First-principles data

At the DFT (PBE) level, Sn₆As₃I₂Cl in C2/m, No. 12 (at 0.5 GPa) shows a unit-cell edge length a of 7.454 Å, a lattice parameter b of 12.93 Å, a c lattice constant of 7.906 Å, a mass density of 5.634 g/cm3, a mean nearest-neighbour distance of 3.013 Å and a smallest first-neighbour distance of arsenic of 2.901 Å.
At the PBE+D3(BJ) level, WVN₂Se₂ in P4/mmm, No. 123 shows a unit-cell edge length a of 4.029 Å, a c lattice constant of 5.187 Å, a mass density of 8.295 g/cm3, a mean nearest-neighbour distance of 2.208 Å, a smallest first-neighbour distance of selenium of 2.594 Å and a longest Se bond length in the first coordination shell of 2.849 Å.
According to DFT (PBE), GaMn₃N in Pm-3m, No. 221 (spin polarization neglected) has a unit-cell edge length a of 3.759 Å, a mass density of 7.772 g/cm3 and a mean nearest-neighbour distance of 2.035 Å. Experiment gives GaMn3N (Pm-3m) a = 3.888 Å (295 K).
According to DFT (PBEsol), InGaNAs in P3m1 (-1% biaxial strain in the (0001) plane) has a unit-cell edge length a of 3.719 Å, a c lattice constant of 18.64 Å, a mass density of 6.102 g/cm3, a mean nearest-neighbour distance of 2.194 Å, a smallest first-neighbour distance of gallium of 1.928 Å and a longest Ga bond length in the first coordination shell of 2.432 Å.
At the DFT (PBE) level, ordered Ge₂.₅Si₀.₅N₄ in F-43m, No. 216 shows a unit-cell edge length a of 8.226 Å, a mass density of 6.006 g/cm3 and a mean nearest-neighbour distance of 1.900 Å.
At the DFT (PBEsol) level, FeCoN₂ in P-4m2, No. 115 (+2.4% equibiaxial strain in (001)) shows a unit-cell edge length a of 3.028 Å, a c lattice constant of 4.074 Å, a mass density of 6.348 g/cm3, a mean nearest-neighbour distance of 1.818 Å, a smallest first-neighbour distance of iron of 1.811 Å and a longest Fe bond length in the first coordination shell of 1.811 Å.
According to DFT (PBE), CuAl in Pm-3m, No. 221 has a unit-cell edge length a of 2.989 Å, a mass density of 5.630 g/cm3 and a mean nearest-neighbour distance of 2.589 Å. Measurements on CuAl (body-centered orthorhombic) find a density of 5.13 g/cm³.
At the DFT (PBEsol) level, CdCoO2 in R-3m (+3.6% biaxial strain in the (0001) plane) shows a unit-cell edge length a of 3.175 Å, a c lattice constant of 15.35 Å, a mass density of 7.556 g/cm3, a mean nearest-neighbour distance of 2.192 Å, a smallest first-neighbour distance of oxygen of 2.144 Å and a longest O bond length in the first coordination shell of 2.335 Å.